At the the study of a defect in DD-RSH-CAM (with r2SCAN+rVV10's lattice and size correction) level, the Cl(O) defect in Te6O11Cl2 [Cmcm, No. 63] shows a defect's donor level by DD-RSH-CAM, below the conduction-band bottom of 2.28 eV, a defect's acceptor level by DD-RSH-CAM, above the valence-band top of 2.78 eV and a defect's deepest level by DD-RSH-CAM, from the nearer band edge of 2.28 eV.
According to DFT (r2SCAN), the Ti7Ta8CoC16(30-2) surface [P-1, No. 2] (spin polarization neglected) has a surface energy of 1.66 J/m².
According to r2SCAN+rVV10, the (10-14) surface of MgHfO3 [R-3] has a surface energy of 1.39 J/m².
According to r2SCAN+rVV10, rubidium disulfide [P-62m, No. 189] has a bulk modulus of 20 GPa.
At the r2SCANh level, MgBe7Ge8As4P12 [P1, No. 1] shows a computed band gap with spin-orbit coupling of 1.55 eV, a density of 3.76 g/cm³ and an energy above competing phases of 32 meV/atom.
At the DFT (r2SCAN) level, CoNi7Si8 [P-1, No. 2] shows a root-mean-square Fermi velocity of 5.23 10⁵ m/s, a plasma frequency along a of 3.62 eV, a plasma frequency along b of 3.66 eV and a plasma frequency along c of 4.03 eV.
According to DFT (r2SCAN), CsErW2O8 [C2/c, No. 15] has a density of 8.12 g/cm³ and an energy above competing phases of 5 meV/atom.
At the r2SCAN+rVV10 level, BaLaCuSe3 [Pnma, No. 62] shows a bulk modulus of 46 GPa.
According to DFT-PBEsol, Co2GaGe2 [P-3m1, No. 164] has a volume of 13.4 Å³ per atom.
At the DFT (r2SCAN) level, the Pd5AuTe(001) surface [P4/mmm, No. 123] shows a surface energy of 0.95 J/m².
At the optB88-vdW level, CoTaTe2 [P21/c] shows a volume of 23.1 Å³ per atom. Experimentally, CoTaTe2 (P21/c) has a volume of 22.21 Å³/atom (298 K, diffraction).
According to DFT (r2SCAN), YNi2 [Fd-3m] has a bulk modulus of 129 GPa.
According to DFT (r2SCAN), Ru2Rh [Cmcm, No. 63] has a formation energy of -0.01 eV per atom.
At the r2SCAN+rVV10 level, Cs8Au8OsI15Br8 [Cm] shows a bulk modulus of 14 GPa.
According to hybrid DFT (HSE06), Sr2BiVO6 [Cmc2_1, No. 36] has a formation energy of -2.52 eV per atom.
According to r2SCAN+rVV10, the Ba4Bi2O(001) surface [I4/mmm, No. 139] has a surface energy of 0.40 J/m².